Simulation summary

Within HISS, Tl$_{2}$H$_{2}$I$_{3}$Br (Fmm2, No. 42) (+1% equibiaxial strain in (001), other strain components zero) is found to have a calculated minimum direct energy gap of 3.048 eV, a strain energy E$_{s}$ of 0.593 meV/atom and a mean biaxial stress (tension positive) of 0.276 GPa.
Within SevenNet-l3i5 (machine-learned potential), LuAuO$_{2}$ (P6$_{3}$/mmc, No. 194) (remark: without LO-TO splitting) is found to have a highest optical phonon frequency at Γ of 618 cm^-1.
Within r²SCAN, Li$_{4}$TiSnO$_{6}$ (C2/m, No. 12) is found to have a static dielectric constant ε$_{0}$ of 18.7.
ScZnAsO (R-3m) (on the lattice of YZnAsO) was studied in r²SCAN, where its calculated minimum direct energy gap equals 0.703 eV.
CsLi$_{2}$BiBr$_{6}$ (R$\bar{3}$, No. 148) was studied in r²SCAN+D4, where its formation energy per atom equals -1.61 eV atom⁻¹.
LuZnGa$_{5}$ (P4/mmm, No. 123) was studied in r²SCAN+SOC, where its calculated energy gap equals 0.00 eV.
Within HSE06, RhBr$_{3}$ (C2/m, No. 12) is found to have a calculated energy gap of 2.51 eV.
Within r²SCAN, VW$_{2}$ (I4/mmm, No. 139) (sheared by +3% between the [001] and [110] axes) (remark: without LO-TO splitting) is found to have a highest optical phonon frequency at Γ of 314 cm^-1.
Cr$_{2}$AlB (P6$_{3}$/mmc, No. 194) (under uniaxial strain of +1.6% in the [11$\bar{2}$0] direction, other dimensions fixed) was studied in SevenNet-0 (machine-learned potential), where its wavenumber of the lowest-lying optical phonon at the Brillouin zone centre (negative if imaginary) equals 71.88 cm^-1.
MgCN$_{2}$ (Pnma, No. 62) (at 1.5 GPa) was studied in rMS-RPBEl, where its mean atomic volume equals 10.8 Å^3/atom.
Within SevenNet-0 (machine-learned potential), HfTaNbC$_{3}$ (Imm2, No. 44) (-1% [100] uniaxial strain) is found to have a mean atomic volume of 11.6 Å^3/atom.
La$_{2}$CdAl$_{7}$ (P4mm, No. 99) was studied in LDA, where its formation energy per atom equals -0.36 eV atom⁻¹.
Sc$_{2}$SiTe (R3m, No. 160) was studied in revTPSS, where its average DOS within approximately ±0.2 eV of the Fermi level equals 0.319 states/eV per atom and its mean magnitude of the group velocity on the Fermi surface equals 4.094 10⁵ m/s.
CdHg$_{2}$S$_{3}$ (Cmc2$_{1}$, No. 36) was studied in HSEsol, where its calculated energy gap equals 0.91 eV.
As2SSe2 (R-3m) was studied in rev-vdW-DF2, where its formation energy per atom equals -0.17 eV atom⁻¹.
ZnHfN$_{2}$ (R$\bar{3}$m, No. 166) was studied in HSE06, where its formation energy per atom equals -1.05 eV atom⁻¹.
In the lab, unstrained GeTe (rhombohedral, R3m) shows a highest zone-centre phonon of 122 cm⁻¹ (A1 mode, Raman). rhombohedral GeTe (+3% [11$\bar{2}$0] uniaxial strain) was studied in r²SCAN (remark: without LO-TO splitting), where its highest optical phonon frequency at Γ equals 153 cm^-1.
As measured, unstrained Mg3V2O8 (Cmce) has an optical gap of 3.85 eV (fundamental absorption boundary, optical absorption). Mg3V2O8 (Cmce) (+0.5% biaxial strain in the (001) plane) was studied in PBEsol, where its calculated minimum direct energy gap equals 3.351 eV.
Y$_{3}$PdGa$_{2}$ (P4/mmm, No. 123) was studied in PET-OMat-S (machine-learned potential), where its incompressibility equals 69 GPa.
Within optB88-vdW, Pd5SnSe2 (I4/mmm) (+3% biaxial strain in the (001) plane) is found to have an average DOS within approximately ±0.2 eV of the Fermi level of 0.522 states/eV per atom.
Rb$_{2}$LiInF$_{6}$ (Fm$\bar{3}$m, No. 225) was studied in PBEsol, where its wavenumber of the lowest-lying optical phonon at the Brillouin zone centre (negative if imaginary) equals 87.01 cm^-1.
Sn$_{5}$SSe$_{2}$Te$_{2}$ (R3m, No. 160) (at the lattice parameters of Ge$_{5}$SSe$_{2}$Te$_{2}$) was studied in PBEsol, where its average DOS within approximately ±0.2 eV of the Fermi level equals 0.122 states/eV per atom.
Experiment gives La4Ti3O12 (R-3) an optical gap of 3.9 eV (at an unstated temperature, from a diffuse-reflectance Tauc plot, on a powder). La$_{4}$Ti$_{3}$O$_{12}$ (R$\bar{3}$, No. 148) (+2.4% equibiaxial strain in (11$\bar{2}$0), other strain components zero) was studied in HSE06, where its calculated minimum direct energy gap equals 4.560 eV.
Within r²SCAN+D3(BJ), Zr$_{2}$PbGeS$_{6}$Se$_{2}$ (Cm, No. 8) is found to have a mean atomic volume of 23.6 Å^3/atom.
Within PBEsol, In3GaAs2Bi2 (Pmm2) is found to have an incompressibility of 45 GPa.
When unstrained Ba3In2O6 (I4/mmm) is measured, the volume is 17.33 Å³/atom (diffraction). Within PBEsol, Ba$_{3}$In$_{2}$O$_{6}$ (I4/mmm, No. 139) (+1% [110] uniaxial strain) is found to have a mean atomic volume of 17.1 Å^3/atom.
B20 NiSi (P2$_{1}$3, No. 198) (under uniaxial strain of +2.4% in the [111] direction, other dimensions fixed) was studied in r²SCAN, where its mean distance to the closest neighbouring atom equals 2.350 Å, its shortest center-to-vertex distance in the Si coordination polyhedron equals 2.342 Å and its distance from silicon to the furthest atom in its first coordination sphere equals 2.454 Å.
LiBeBi (P6$_{3}$mc, No. 186) was studied in PET-OMAD-S+D3(BJ) (machine-learned potential), where its incompressibility equals 57 GPa.
InRuAs (P$\bar{6}$2m, No. 189) was studied in r²SCAN, where its ρ equals 9.212 g/cc, its mean distance to the closest neighbouring atom equals 2.652 Å, its unit-cell edge length a equals 6.946 Å, its c-axis length equals 3.763 Å and its ⟨d⟩ from the In site to its 11 NNs equals 2.971 Å.
HfNbCu (P4/nmm, No. 129) was studied in PET-MAD-S 1.6 (machine-learned potential), where its mean atomic volume equals 17.1 Å^3/atom.
VWN (P31m, No. 157) was studied in HSE06, where its average DOS within approximately ±0.2 eV of the Fermi level equals 0.485 states/eV per atom.
SrLaPdIn (F$\bar{4}$3m, No. 216) was studied in PBEsol, where its average DOS within approximately ±0.2 eV of the Fermi level equals 0.766 states/eV per atom, its mean magnitude of the group velocity on the Fermi surface equals 3.937 10⁵ m/s, its Voigt–Reuss–Hill shear modulus equals 5.95 GPa, its isotropic Young's modulus in the Voigt–Reuss–Hill (VRH) scheme equals 17.20 GPa, its C$_{11}$ equals 59.21 GPa and its C$_{12}$ equals 48.45 GPa.